Relaxed structures from a DFT study of Re on Be's site in BeO (P63mc)

They can include metastable forms and reference structures, such as a clean host or a free molecule. Learned potentials proposed many of the starting structures, and made any amorphous part.

A periodic cell (Be111O112Re, charge -4, atomic moments summing to 0.9 μB), relaxed in r2SCAN with forces of up to 0.10 eV/Å left:
224
Lattice="-1.3454 11.6517 -4.3705 -9.4179 6.991 4.3705 9.4179 -2.3303 8.741" pbc="T T T"
O -1.366 8.496 -2.684
O -2.705 10.869 -2.683
O -4.049 13.199 -2.714
O 0.021 10.743 -2.616
Be -1.341 10.083 -2.169
Be -2.685 12.434 -2.143
O -0.097 3.489 -0.558
O -1.407 5.535 -0.52
O -2.725 7.789 -0.515
O -0.015 7.804 -0.517
O -4.055 10.092 -0.522
O -1.37 10.092 -0.499
O 1.364 10.082 -0.497
O -5.384 12.423 -0.532
O -2.728 12.408 -0.48
O -6.717 14.739 -0.522
Be -1.397 3.968 0.035
Be -2.721 6.248 0.014
Be 0.019 6.214 -0.013
Be 1.349 8.543 0.008
Be -4.062 8.55 0.016
Be -1.358 8.554 0.009
Be -5.388 10.875 0.01
Be -2.701 10.871 0.019
Be -0.001 10.894 -0.01
Be 2.691 10.861 0.018
Be -6.725 13.198 0.014
Be -4.039 13.2 0.017
Be -8.089 15.53 0.002
Be -5.394 15.536 0.001
Be -9.512 17.885 -0.043
O -5.4 6.201 1.639
O -6.685 8.605 1.585
O -8.052 10.912 1.636
O -5.356 10.904 1.643
O -6.706 13.211 1.65
Be 1.372 0.751 1.694
O -4.034 3.874 1.658
O -1.371 3.918 1.688
O 1.368 3.89 1.723
O -2.717 6.226 1.667
O -0.008 6.216 1.66
O 2.703 6.222 1.66
O -4.054 8.546 1.663
O -1.358 8.535 1.667
O 1.345 8.531 1.665
O 4.047 8.544 1.658
O -0.006 10.844 1.68
O -2.693 10.865 1.669
O 2.679 10.861 1.664
O -9.431 13.201 1.655
O -4.034 13.217 1.66
O -1.357 13.193 1.653
O -8.064 15.501 1.665
O -5.383 15.537 1.65
O -0.056 1.62 1.948
Be -2.684 3.1 2.188
Be 2.71 3.102 2.239
Be -4.066 5.435 2.19
Be 1.353 5.428 2.161
Be 4.049 5.446 2.193
Be -1.36 5.45 2.191
Be -5.439 7.762 2.205
Be -2.717 7.773 2.194
Be -0.006 7.758 2.183
Be 2.702 7.762 2.185
Be -6.717 10.142 2.239
Be -4.044 10.102 2.202
Be -1.348 10.093 2.194
Be 1.336 10.089 2.191
Be 4.032 10.096 2.196
Be -8.071 12.442 2.239
Be -5.372 12.441 2.202
Be -2.685 12.43 2.194
Be -0.003 12.421 2.168
Be -9.426 14.75 2.201
Be -6.726 14.751 2.196
Be -4.04 14.764 2.188
Be -8.073 17.061 2.217
Be 0.005 3.131 2.253
O 6.449 9.955 3.712
O -2.7 3.104 3.842
O 5.374 3.074 3.845
O -6.74 5.395 3.823
O -4.056 5.437 3.837
O 1.341 5.45 3.841
O 4.024 5.424 3.845
O -1.363 5.454 3.843
O 5.337 7.709 3.84
O -5.408 7.773 3.835
O -2.707 7.77 3.838
O -0.01 7.767 3.836
O 2.679 7.759 3.836
O -4.006 10.103 3.847
O -1.344 10.09 3.845
O 1.331 10.086 3.842
O 3.97 10.086 3.841
O -6.558 10.253 3.833
O -2.693 12.417 3.834
O 0.007 12.418 3.83
O -5.342 12.487 3.846
O -8.052 12.593 3.812
O -6.703 14.796 3.846
O -4.036 14.77 3.828
O 4.066 0.746 3.874
O 2.696 3.112 3.884
O -0.008 3.152 3.907
O 1.359 0.758 3.973
Re -9.017 8.389 4.214
Be 0.028 1.529 4.334
Be 2.671 1.517 4.359
Be 5.382 1.533 4.386
Be -1.357 3.89 4.374
Be 1.347 3.889 4.382
Be 4.038 3.872 4.372
Be -5.455 6.23 4.365
Be -2.719 6.219 4.364
Be -0.004 6.212 4.362
Be 2.687 6.207 4.365
Be 5.376 6.192 4.371
Be -4.079 8.544 4.374
Be -1.36 8.542 4.367
Be 1.343 8.539 4.364
Be 4.038 8.531 4.36
Be 6.733 8.523 4.379
Be -6.835 8.669 4.442
Be -5.32 10.946 4.401
Be -2.682 10.873 4.383
Be -0.003 10.875 4.376
Be 2.675 10.862 4.378
Be 5.364 10.857 4.359
Be -6.734 13.218 4.363
Be -4.012 13.225 4.379
Be -1.336 13.204 4.421
Be 1.34 13.198 4.383
Be -5.368 15.544 4.377
Be -8.058 10.425 4.469
O 6.675 -0.757 5.985
O 2.706 1.537 6.027
O 5.371 1.554 6.033
O -1.368 3.892 6.003
O 1.351 3.879 6.019
O 4.053 3.888 6.007
O 6.706 3.881 6.029
O -5.385 6.2 6.031
O -2.704 6.213 6.008
O -0.002 6.207 6.007
O 2.693 6.207 6.016
O 5.375 6.208 6.03
O -4.016 8.525 6.027
O -1.344 8.529 6.007
O 1.354 8.528 6.005
O 4.039 8.529 6.021
O -2.704 10.822 6.028
O 0.01 10.817 6.021
O 2.705 10.832 6.03
O -1.375 13.024 6.004
O 1.409 13.071 6.029
O -4.026 13.202 6.027
O -2.679 15.533 5.962
O -6.59 8.585 6.147
O -5.348 10.9 6.055
Be -0.02 3.085 6.519
Be 2.716 3.083 6.516
Be -1.361 5.432 6.531
Be -2.687 7.764 6.55
Be 0.003 7.77 6.535
Be -0.021 12.404 6.545
Be 4.031 0.767 6.565
Be 6.733 0.783 6.556
Be 5.379 3.101 6.565
Be 8.059 3.112 6.575
Be -4.05 5.435 6.55
Be 1.347 5.421 6.552
Be 4.039 5.429 6.553
Be 6.715 5.429 6.571
Be -5.36 7.754 6.593
Be 2.695 7.761 6.55
Be 5.388 7.764 6.563
Be -4.038 10.076 6.563
Be -1.348 10.084 6.556
Be 1.35 10.08 6.559
Be 4.048 10.08 6.556
Be -2.679 12.397 6.562
Be 2.711 12.38 6.569
Be -3.988 14.754 6.563
Be -1.197 15.06 6.639
O -0.048 3.078 8.114
O 2.758 3.071 8.106
O -1.368 5.432 8.146
O 0.006 7.797 8.149
O 4.037 0.756 8.21
O 6.703 0.785 8.21
O 5.375 3.108 8.215
O -4.033 5.438 8.2
O 1.342 5.416 8.179
O 4.031 5.43 8.195
O -2.684 7.765 8.195
O 2.687 7.77 8.186
O -1.348 10.086 8.204
O 1.352 10.093 8.205
O -2.731 12.356 8.222
O -0.001 12.389 8.217
O -1.455 14.584 8.27
Be 1.352 3.774 8.641
Be 5.37 1.544 8.744
Be -1.325 3.874 8.716
Be 4.017 3.871 8.731
Be -2.693 6.214 8.727
Be -0.027 6.226 8.658
Be 2.678 6.204 8.72
Be 1.346 8.546 8.75
Be -2.704 10.842 8.75
Be -1.339 8.54 8.752
Be 0.001 10.862 8.752
Be -1.379 13.132 8.754
O 1.402 3.333 10.056
O -0.139 6.336 10.195
O -1.384 8.585 10.376
Be 2.659 3.023 10.875
Be -1.372 5.437 10.872
Be 1.305 5.934 10.953
Be 0.025 7.79 11.003
O 0.89 4.677 11.638

A periodic cell (Be51O52Re, charge -5), relaxed in r2SCAN with forces of up to 0.68 eV/Å left:
104
Lattice="6.7271 6.991 0 -2.6908 9.3213 0 4.0363 2.3303 8.741" pbc="T T T"
Be 1.24 3.574 0.082
Be 5.65 6.473 0.114
Be 4.267 8.608 0.058
Be -1.639 8.788 0.105
Be 5.428 10.443 0.138
Be -0.432 11.006 0.134
Re -0.032 1.559 0.182
O 1.375 3.948 1.746
O 4.006 3.859 1.667
O 5.311 6.139 1.742
O -0.015 6.205 1.675
O 2.667 6.223 1.678
O -1.337 8.457 1.738
O 1.309 8.532 1.673
O 3.914 8.56 1.742
O 0.06 10.871 1.74
O 2.688 10.876 1.67
O 5.312 10.944 1.737
O 4 13.217 1.67
Be 5.368 7.794 1.916
Be -1.403 10.099 1.966
Be 6.706 10.064 1.952
Be 2.665 3.095 2.22
Be 3.988 5.417 2.18
Be 1.327 5.456 2.182
Be -0.012 7.745 2.187
Be 2.643 7.766 2.193
Be 1.347 10.077 2.172
Be 4.024 10.096 2.23
Be 2.669 12.424 2.165
Be 5.359 12.451 2.179
Be 4.004 14.763 2.216
O 6.692 8.538 2.262
O 3.989 5.419 3.846
O 1.312 5.463 3.837
O 1.35 10.068 3.826
O 2.67 12.419 3.825
O 5.361 12.451 3.843
O 4.016 14.755 3.845
O 2.667 3.093 3.86
O -0.01 7.752 3.863
O 2.647 7.768 3.854
O 4.021 10.097 3.867
O 5.296 7.746 3.981
O 8.089 7.72 3.958
O 6.689 10.159 3.97
Be 6.693 8.546 4.297
Be 1.28 3.899 4.362
Be 4.005 3.876 4.355
Be 2.644 6.227 4.354
Be 5.365 6.241 4.364
Be 1.322 8.531 4.391
Be 4.021 8.526 4.415
Be -0.03 10.819 4.354
Be 2.674 10.838 4.356
Be 5.374 10.879 4.411
Be 4.034 13.218 4.353
Be 6.701 13.207 4.388
Be 5.37 15.545 4.396
O 2.626 6.244 5.949
O 4.05 13.223 5.947
O 4.022 3.88 5.978
O 5.414 6.203 5.975
O 1.31 8.531 6.022
O 2.658 10.822 5.95
O 5.33 10.887 6.049
O 8.031 10.929 5.969
O 6.7 13.211 6.019
O 5.373 15.509 6.04
O 6.73 17.816 5.958
O 3.998 8.54 6.053
O 6.718 8.557 6.056
Be 2.611 3.066 6.414
Be 4.015 5.51 6.428
Be 2.734 12.385 6.428
Be 2.671 7.771 6.631
Be 5.379 7.767 6.611
Be 8.045 7.772 6.606
Be 1.318 10.088 6.558
Be 4.006 10.091 6.639
Be 6.71 10.1 6.609
Be 5.352 12.421 6.628
Be 8.051 12.442 6.558
Be 4.026 14.747 6.565
Be 6.701 14.752 6.585
O 3.981 5.803 7.901
O 9.09 9.901 7.886
O 2.995 12.243 7.898
O 6.737 5.424 8.177
O 7.974 7.691 8.203
O 5.372 7.805 8.22
O 2.641 7.888 8.203
O 4.072 10.056 8.221
O 6.682 10.092 8.226
O 5.477 12.391 8.204
O 8.037 12.459 8.168
O 6.706 14.753 8.222
O 8.027 17.06 8.17
Be 4.019 8.543 8.709
Be 6.704 8.542 8.706
Be 5.362 10.868 8.71
Be 6.712 13.183 8.731
Be 5.339 15.54 8.725
Be 8.065 15.549 8.732

A periodic cell (Be51O52Re, charge -4, atomic moments summing to 0.9 μB), relaxed in r2SCAN with forces of up to 0.40 eV/Å left:
104
Lattice="6.7271 6.991 0 -2.6908 9.3213 0 4.0363 2.3303 8.741" pbc="T T T"
Be 1.353 3.651 0.041
Be -1.298 8.428 0.004
Be -0.459 11.07 0.069
O 4.052 3.868 1.646
O 0.011 6.199 1.644
O 2.71 6.24 1.636
O 1.337 8.538 1.643
O 2.688 10.858 1.624
O 4.041 13.209 1.638
O 1.394 3.943 1.685
O 5.384 6.181 1.661
O -1.335 8.491 1.676
O 4.029 8.547 1.675
O -0.015 10.861 1.677
O 5.347 10.917 1.666
Be 6.754 10.01 1.886
O 6.716 8.428 2.003
Be 1.331 10.099 2.143
Be 2.718 12.4 2.137
Be 2.667 3.086 2.166
Be 1.362 5.446 2.168
Be 4.035 5.44 2.15
Be 0.011 7.746 2.175
Be 5.364 7.735 2.243
Be 2.69 7.78 2.172
Be -1.34 10.059 2.241
Be 4.046 10.096 2.185
Be 5.395 12.43 2.191
Be 4.037 14.747 2.194
O 2.748 12.387 3.734
O 2.658 3.071 3.76
O 1.351 5.447 3.816
O 4.031 5.449 3.756
O 0.011 7.751 3.826
O 2.683 7.773 3.821
O 1.357 10.087 3.806
O 4.05 10.081 3.829
O 5.392 12.433 3.835
O 4.038 14.745 3.83
O 5.336 7.735 3.894
O 8.116 7.721 3.893
O 6.729 10.113 3.897
Be 4.043 3.843 4.161
Be 6.735 8.556 4.34
Be 1.339 3.869 4.36
Be 2.695 6.205 4.36
Be 5.369 6.194 4.395
Be 1.348 8.546 4.369
Be 4.031 8.534 4.397
Be 0.018 10.873 4.397
Be 2.7 10.865 4.383
Be 5.408 10.857 4.374
Be 4.029 13.187 4.384
Be 6.738 13.193 4.379
Be 5.39 15.517 4.393
O 4.062 3.793 5.63
O 2.666 6.236 5.954
O 5.425 6.217 5.984
O 1.34 8.531 6
O 4.04 8.525 6.022
O 6.758 8.549 6.011
O 2.696 10.794 5.973
O 5.372 10.867 6.017
O 8.079 10.906 5.999
O 4.049 13.217 5.998
O 6.727 13.209 6.001
O 5.405 15.524 6.007
O 6.754 17.836 6
Be 8.108 7.782 6.547
Be 1.358 10.126 6.534
Be 6.732 14.75 6.546
Be 2.836 3.323 6.629
Be 4.043 5.306 6.606
Be 5.408 7.748 6.585
Be 2.699 7.753 6.56
Be 4.019 10.099 6.559
Be 6.755 10.109 6.553
Be 5.359 12.423 6.591
Be 8.116 12.428 6.551
Be 4.027 14.75 6.566
Be 2.556 12.687 6.672
O 4.004 6.14 8.099
O 6.857 5.485 8.167
O 8.07 7.698 8.204
O 2.602 7.906 8.195
O 5.482 7.904 8.172
O 9.112 9.849 8.183
O 4.072 10.015 8.208
O 6.709 10.138 8.202
O 2.954 12.12 8.168
O 5.481 12.388 8.164
O 8.052 12.485 8.189
O 6.744 14.763 8.199
O 8.05 17.089 8.207
Re 4.032 4.163 8.476
Be 4.091 8.489 8.693
Be 9.379 8.477 8.739
Be 6.758 8.583 8.701
Be 5.371 10.902 8.692
Be 8.089 10.887 8.735
Be 6.697 13.188 8.698
Be 9.362 13.306 8.739
Be 5.406 15.519 8.724
Be 8.045 15.575 8.724

A periodic cell (Be51O52Re, charge +5), relaxed in HSE06 with forces of up to 0.62 eV/Å left:
104
Lattice="6.7271 6.991 0 -2.6908 9.3213 0 4.0363 2.3303 8.741" pbc="T T T"
Be 0.017 6.202 0.013
Be 2.684 6.245 0.021
Be 1.318 8.529 0.015
Be 2.694 10.883 0.017
Be 4.026 13.201 0.016
Be 1.518 4.03 0.091
Be 5.34 6.004 0.092
Be -1.307 8.312 0.082
Be 3.815 8.629 0.083
Be 0.211 10.935 0.092
Be 5.215 11.025 0.082
O 6.717 8.542 1.497
O 1.355 3.891 1.69
O 0.002 6.214 1.656
O 2.693 6.225 1.681
O 5.363 6.202 1.692
O -1.342 8.523 1.665
O 1.335 8.543 1.658
O 4.017 8.55 1.668
O 0.009 10.875 1.691
O 2.702 10.875 1.678
O 5.37 10.894 1.668
O 4.032 13.21 1.677
O 4.03 3.877 1.916
Be 2.628 3.067 2.236
Be 1.336 5.488 2.211
Be 4.003 5.499 2.205
Be 0.029 7.741 2.226
Be 2.65 7.779 2.22
Be 1.382 10.063 2.211
Be 4.036 10.098 2.234
Be 2.763 12.386 2.178
Be 5.395 12.465 2.219
Be 4.048 14.746 2.226
Be 5.244 7.712 2.253
Be -1.21 9.991 2.259
Be 6.706 10.268 2.257
Be 4.046 3.881 3.726
O 1.327 5.453 3.832
O 2.687 7.78 3.845
O 5.394 7.779 3.821
O 8.066 7.758 3.826
O 1.344 10.074 3.832
O 4.043 10.084 3.846
O 6.713 10.1 3.822
O 5.394 12.428 3.844
O 4.058 14.767 3.838
O 0 7.768 3.858
O 2.681 3.101 3.98
O 4.038 5.447 3.99
O 2.7 12.421 3.999
Be 1.253 3.946 4.36
Be 2.596 6.275 4.357
Be 5.48 6.265 4.359
Be 1.339 8.527 4.397
Be 4.033 8.544 4.4
Be 6.728 8.556 4.386
Be 0.005 10.771 4.36
Be 2.692 10.762 4.357
Be 5.359 10.88 4.4
Be 6.715 13.22 4.398
Be 4.131 13.251 4.358
Be 5.401 15.524 4.402
Be 2.642 3.084 5.88
Be 4.035 5.488 5.862
Be 2.732 12.4 5.855
O 2.667 6.223 6.002
O 5.41 6.221 6.002
O 1.342 8.544 6.045
O 4.04 8.536 6.033
O 6.733 8.548 6.025
O 9.416 8.519 6.002
O 2.68 10.847 6.003
O 5.375 10.878 6.033
O 8.048 10.894 5.996
O 4.053 13.223 6.009
O 6.725 13.209 6.045
O 5.382 15.538 6.048
O 4.03 3.883 6.349
Be 1.344 10.081 6.547
Be 8.058 12.441 6.544
Be 4.05 14.762 6.54
Be 2.693 7.783 6.558
Be 5.383 7.785 6.558
Be 8.055 7.765 6.554
Be 4.047 10.087 6.555
Be 6.707 10.093 6.556
Be 5.394 12.418 6.561
Be 6.732 14.757 6.559
O 2.673 7.797 8.223
O 5.405 7.783 8.223
O 4.039 10.07 8.212
O 6.7 10.102 8.216
O 5.414 12.427 8.231
O 8.093 12.426 8.228
O 8.06 17.109 8.236
O 6.731 5.428 8.261
O 4.048 5.602 8.308
O 8.053 7.732 8.252
O 9.267 10.008 8.304
O 2.834 12.358 8.309
O 6.719 14.762 8.257
Re 4.034 3.886 8.411
Be 5.395 15.523 8.69

A periodic cell (Be51O52Re, charge +4, net moment 1 μB), relaxed in HSE06:
104
Lattice="6.7271 6.991 0 -2.6908 9.3213 0 4.0363 2.3303 8.741" pbc="T T T"
Be 0.013 6.205 0.012
Be 2.679 6.235 0.013
Be 1.311 8.533 0.012
Be 2.694 10.889 0.009
Be 1.348 13.181 0.017
Be 4.028 13.201 0.008
Be 1.484 4.004 0.075
Be 5.326 5.982 0.09
Be -1.307 8.357 0.069
Be 3.794 8.624 0.094
Be 0.169 10.917 0.074
Be 5.253 11.013 0.069
O 6.75 8.561 1.565
O 1.358 3.892 1.682
O 0.001 6.215 1.653
O 2.687 6.227 1.659
O 5.371 6.198 1.678
O -1.346 8.533 1.656
O 1.335 8.544 1.654
O 4.013 8.552 1.676
O 0.01 10.876 1.68
O 2.704 10.868 1.651
O 5.376 10.889 1.659
O 4.04 13.213 1.651
O 4.024 3.873 1.754
Be 2.661 3.085 2.193
Be 1.339 5.479 2.203
Be 4.003 5.474 2.187
Be 0.017 7.752 2.216
Be 2.651 7.77 2.22
Be -1.265 10.032 2.229
Be 1.378 10.074 2.203
Be 4.033 10.107 2.23
Be 6.713 10.207 2.23
Be 2.745 12.397 2.167
Be 5.391 12.459 2.212
Be 4.046 14.742 2.224
Be 5.26 7.711 2.256
O 1.338 5.457 3.83
O 0.001 7.772 3.849
O 2.69 7.77 3.846
O 5.388 7.771 3.829
O 8.068 7.762 3.821
O 1.356 10.084 3.83
O 4.04 10.096 3.847
O 6.72 10.1 3.82
O 2.714 12.419 3.844
O 5.39 12.431 3.842
O 4.045 14.758 3.843
Be 4.078 3.897 3.877
O 4.04 5.451 3.857
O 2.706 3.114 3.974
Be 1.262 3.948 4.344
Be 0.011 10.773 4.345
Be 2.66 6.24 4.356
Be 5.423 6.227 4.36
Be 1.346 8.532 4.385
Be 4.03 8.549 4.388
Be 6.728 8.55 4.378
Be 2.697 10.842 4.355
Be 5.366 10.884 4.386
Be 4.073 13.216 4.357
Be 6.719 13.223 4.384
Be 5.389 15.521 4.387
Be 2.662 3.093 5.874
O 2.681 6.226 6.01
O 5.407 6.224 6.01
O 4.043 8.537 6.027
O 9.419 8.527 5.994
O 1.343 8.552 6.036
O 6.738 8.552 6.021
O 2.691 10.862 6.009
O 5.381 10.878 6.027
O 8.058 10.893 5.989
O 4.058 13.215 6.014
O 6.737 13.212 6.037
O 5.384 15.538 6.034
Be 4.043 5.555 6.325
O 4.031 3.886 6.383
Be 2.807 12.368 6.374
Be 2.685 7.797 6.549
Be 1.343 10.087 6.537
Be 4.055 10.078 6.546
Be 6.714 10.097 6.548
Be 8.065 12.439 6.537
Be 4.062 14.766 6.546
Be 5.395 7.794 6.551
Be 8.06 7.759 6.554
Be 5.414 12.423 6.552
Be 6.73 14.763 6.559
O 6.723 5.421 8.242
O 4.055 5.619 8.217
O 8.044 7.721 8.233
O 2.675 7.799 8.211
O 5.398 7.781 8.213
O 4.035 10.072 8.206
O 6.683 10.103 8.209
O 2.845 12.353 8.2
O 5.412 12.427 8.22
O 8.104 12.414 8.221
O 6.723 14.762 8.237
O 8.058 17.119 8.222
O 9.192 9.967 8.34
Re 3.938 3.841 8.425

A periodic cell (Be51O52Re, charge +3, net moment 2 μB), relaxed in HSE06 with forces of up to 0.38 eV/Å left:
104
Lattice="6.7271 6.991 0 -2.6908 9.3213 0 4.0363 2.3303 8.741" pbc="T T T"
Be 0.013 6.208 0.01
Be 2.686 6.233 0.009
Be 1.328 8.533 0.011
Be 2.706 10.886 0.008
Be 1.349 13.185 0.009
Be 4.019 13.212 0.008
Be 1.467 4.009 0.059
Be 5.32 6.05 0.059
Be -1.299 8.374 0.062
Be 3.861 8.589 0.062
Be 0.173 10.901 0.06
Be 5.269 11.011 0.062
O 1.351 3.891 1.66
O 4.032 3.878 1.677
O 0.001 6.215 1.652
O 2.69 6.22 1.655
O 5.37 6.207 1.66
O -1.345 8.533 1.658
O 1.342 8.544 1.652
O 4.025 8.549 1.658
O 6.725 8.545 1.662
O 0.009 10.872 1.661
O 2.699 10.874 1.652
O 5.377 10.888 1.659
O 4.034 13.211 1.653
Be 2.681 3.098 2.189
Be 4.013 5.448 2.181
Be 1.342 5.465 2.202
Be 5.312 7.737 2.234
Be 0.018 7.755 2.21
Be 2.668 7.767 2.207
Be -1.283 10.051 2.233
Be 1.368 10.08 2.202
Be 4.031 10.104 2.213
Be 6.721 10.177 2.233
Be 2.712 12.415 2.169
Be 5.387 12.453 2.206
Be 4.037 14.748 2.209
O 1.342 5.442 3.834
O 0 7.767 3.844
O 2.689 7.771 3.839
O 5.381 7.768 3.832
O 8.072 7.764 3.832
O 1.346 10.093 3.833
O 4.04 10.095 3.838
O 6.724 10.1 3.831
O 5.383 12.43 3.838
O 4.039 14.761 3.834
O 2.689 3.105 3.854
O 4.035 5.434 3.854
O 2.691 12.427 3.851
Be 4.038 3.881 4.061
Be 2.692 10.844 4.349
Be 4.062 13.217 4.35
Be 1.321 3.905 4.355
Be 2.664 6.233 4.352
Be 5.407 6.224 4.356
Be 1.341 8.54 4.373
Be 4.03 8.545 4.377
Be 6.727 8.548 4.375
Be 0.004 10.844 4.355
Be 5.373 10.881 4.377
Be 6.724 13.211 4.373
Be 5.388 15.526 4.377
O 2.678 6.229 6.004
O 5.4 6.224 6.003
O 4.038 8.538 6.023
O 6.731 8.55 6.02
O 9.41 8.525 6.002
O 1.338 8.552 6.026
O 2.689 10.856 6.002
O 5.373 10.877 6.022
O 8.053 10.886 6.002
O 4.054 13.209 6.004
O 6.735 13.208 6.026
O 5.378 15.528 6.025
Be 2.577 3.044 6.402
O 4.033 3.883 6.367
Be 4.037 5.565 6.403
Be 2.799 12.364 6.402
Be 8.052 7.743 6.546
Be 2.679 7.797 6.545
Be 5.392 7.792 6.545
Be 1.34 10.086 6.537
Be 4.049 10.077 6.545
Be 6.699 10.098 6.544
Be 5.411 12.424 6.545
Be 8.064 12.441 6.536
Be 4.051 14.759 6.538
Be 6.727 14.759 6.552
O 6.709 5.412 8.222
O 4.04 5.68 8.182
O 8.044 7.727 8.214
O 2.669 7.81 8.209
O 5.401 7.793 8.206
O 9.202 9.976 8.179
O 4.045 10.068 8.205
O 6.692 10.101 8.204
O 2.899 12.311 8.182
O 5.43 12.424 8.21
O 8.106 12.42 8.216
O 6.726 14.76 8.218
O 8.06 17.121 8.217
Re 4.036 3.883 8.467

A periodic cell (Be51O52Re, charge -1, net moment 2 μB), relaxed in HSE06 with forces of up to 0.20 eV/Å left:
104
Lattice="6.7271 6.991 0 -2.6908 9.3213 0 4.0363 2.3303 8.741" pbc="T T T"
Be 1.382 3.945 0.022
Be 0.015 6.185 0.005
Be 2.708 6.239 0.007
Be 5.322 6.153 0.021
Be -1.305 8.466 0.019
Be 1.319 8.543 0.005
Be 3.965 8.545 0.017
Be 0.067 10.856 0.021
Be 2.72 10.883 0.013
Be 5.347 10.962 0.025
Be 1.334 13.173 0.013
Be 4.007 13.233 0.013
O 1.359 3.896 1.674
O 4.034 3.875 1.673
O 0.002 6.205 1.666
O 2.699 6.222 1.671
O 5.369 6.203 1.673
O -1.344 8.527 1.667
O 1.335 8.545 1.665
O 4.021 8.552 1.668
O 0.014 10.872 1.673
O 2.698 10.88 1.672
O 5.373 10.893 1.672
O 4.025 13.211 1.672
O 6.727 8.549 1.767
Be 2.689 3.102 2.202
Be 1.349 5.441 2.196
Be 4.032 5.432 2.206
Be -0.001 7.762 2.196
Be 2.688 7.773 2.196
Be 5.386 7.776 2.182
Be -1.355 10.1 2.181
Be 1.349 10.095 2.195
Be 4.043 10.099 2.196
Be 6.727 10.093 2.183
Be 2.687 12.429 2.206
Be 5.38 12.434 2.199
Be 4.031 14.764 2.194
O 1.345 5.444 3.839
O 0.001 7.764 3.845
O 2.688 7.772 3.843
O 5.373 7.766 3.85
O 8.077 7.758 3.848
O 1.348 10.092 3.837
O 4.041 10.095 3.845
O 5.383 12.432 3.844
O 4.037 14.76 3.838
O 2.689 3.105 3.857
O 4.033 5.432 3.858
O 6.723 10.11 3.851
O 2.689 12.427 3.857
Be 1.335 3.89 4.374
Be 4.033 3.88 4.407
Be 2.684 6.22 4.375
Be 5.387 6.22 4.375
Be 1.343 8.545 4.379
Be 4.038 8.539 4.383
Be 6.728 8.548 4.369
Be -0.003 10.862 4.372
Be 2.691 10.862 4.374
Be 5.381 10.877 4.382
Be 4.042 13.21 4.375
Be 6.728 13.207 4.381
Be 5.381 15.535 4.378
O 2.671 6.238 6.001
O 5.408 6.231 6.004
O 1.334 8.55 6.021
O 4.038 8.532 6.03
O 9.408 8.515 6
O 6.735 8.554 6.027
O 2.691 10.839 6.001
O 5.368 10.878 6.03
O 8.045 10.892 6.004
O 4.064 13.209 6.002
O 6.735 13.209 6.022
O 5.38 15.524 6.021
O 4.035 3.876 6.062
Be 4.038 5.547 6.58
Be 8.065 7.747 6.571
Be 2.674 7.785 6.575
Be 5.4 7.777 6.576
Be 9.327 10.047 6.573
Be 1.335 10.107 6.562
Be 4.036 10.077 6.575
Be 6.712 10.107 6.573
Be 2.78 12.372 6.571
Be 5.401 12.432 6.575
Be 8.085 12.431 6.564
Be 4.029 14.746 6.565
Be 6.724 14.758 6.564
O 4.028 5.946 8.134
O 9 9.855 8.13
O 3.11 12.163 8.126
O 6.741 5.421 8.209
O 8.034 7.68 8.219
O 5.445 7.826 8.22
O 2.627 7.852 8.219
O 4.061 10.012 8.217
O 6.65 10.119 8.217
O 5.473 12.437 8.22
O 8.079 12.448 8.209
O 6.725 14.759 8.218
O 8.05 17.092 8.21
Re 4.045 3.909 8.354

A periodic cell (Be51O52Re, charge -2, net moment 3 μB), relaxed in HSE06 with forces of up to 0.33 eV/Å left:
104
Lattice="6.7271 6.991 0 -2.6908 9.3213 0 4.0363 2.3303 8.741" pbc="T T T"
Be 5.449 6.261 0.012
Be 2.719 10.866 0.001
Be -1.578 8.743 0.11
Re 0.122 1.442 0.255
O 1.358 3.888 1.681
O 4.036 3.863 1.655
O 0.021 6.177 1.657
O 2.697 6.207 1.659
O 5.35 6.186 1.709
O 1.347 8.521 1.661
O 3.999 8.529 1.662
O 0.085 10.859 1.676
O 2.719 10.859 1.657
O 5.379 10.899 1.656
O 4.021 13.192 1.656
O -1.302 8.403 1.756
Be -1.364 10.034 2.044
Be 2.691 3.073 2.185
Be 1.359 5.427 2.181
Be 4.026 5.409 2.189
Be 0.023 7.716 2.204
Be 2.676 7.758 2.184
O 6.56 8.611 2.186
Be 1.37 10.07 2.188
Be 4.059 10.082 2.182
Be 2.69 12.41 2.178
Be 5.383 12.435 2.172
Be 4.035 14.744 2.206
Be 5.283 7.73 2.309
Be 6.704 10.161 2.273
O 2.684 3.091 3.839
O 1.352 5.443 3.831
O 4.02 5.41 3.843
O 2.684 7.763 3.838
O 1.36 10.069 3.828
O 4.054 10.081 3.835
O 2.691 12.413 3.828
O 5.387 12.431 3.823
O 4.028 14.754 3.841
O 0.02 7.739 3.862
O 5.302 7.718 3.945
O 8.098 7.734 3.878
O 6.724 10.175 3.929
Be 6.731 8.537 4.319
Be 2.696 10.842 4.345
Be 4.054 13.213 4.334
Be 1.347 3.901 4.384
Be 4.022 3.864 4.366
Be 2.684 6.213 4.362
Be 5.374 6.186 4.393
Be 1.345 8.527 4.379
Be 4.015 8.535 4.421
Be -0.006 10.84 4.355
Be 5.373 10.89 4.406
Be 6.733 13.195 4.379
Be 5.393 15.533 4.368
O 4.088 13.227 5.934
O 4.033 3.879 6.003
O 2.672 6.227 5.982
O 5.417 6.206 6.002
O 1.345 8.528 6.016
O 6.734 8.55 6.021
O 9.428 8.52 5.986
O 2.687 10.832 5.953
O 5.359 10.884 6.039
O 8.058 10.899 5.998
O 6.733 13.197 6.022
O 5.398 15.527 6.025
O 4.027 8.539 6.052
Be 2.752 12.405 6.41
Be 2.647 3.08 6.515
Be 4.043 5.48 6.514
Be 1.348 10.086 6.545
Be 4.054 14.751 6.543
Be 2.688 7.766 6.578
Be 5.398 7.766 6.569
Be 8.081 7.765 6.567
Be 4.016 10.1 6.614
Be 6.715 10.099 6.56
Be 5.385 12.429 6.57
Be 8.081 12.429 6.553
Be 6.731 14.751 6.561
O 3.023 12.323 7.904
O 4.049 5.757 8.038
O 9.114 9.961 8.053
O 6.754 5.435 8.187
O 8.064 7.723 8.215
O 2.664 7.799 8.215
O 5.426 7.794 8.215
O 4.063 10.054 8.215
O 6.676 10.107 8.208
O 5.452 12.43 8.214
O 8.09 12.434 8.196
O 6.732 14.742 8.21
O 8.048 17.032 8.165
Be 5.385 6.218 8.729
Be 6.748 8.549 8.73
Be 4.047 8.557 8.732
Be 5.342 10.857 8.733
Be 8.033 10.865 8.72
Be 4.066 13.196 8.724
Be 9.443 13.223 8.721
Be 5.384 15.529 8.734
Be 8.07 15.541 8.736
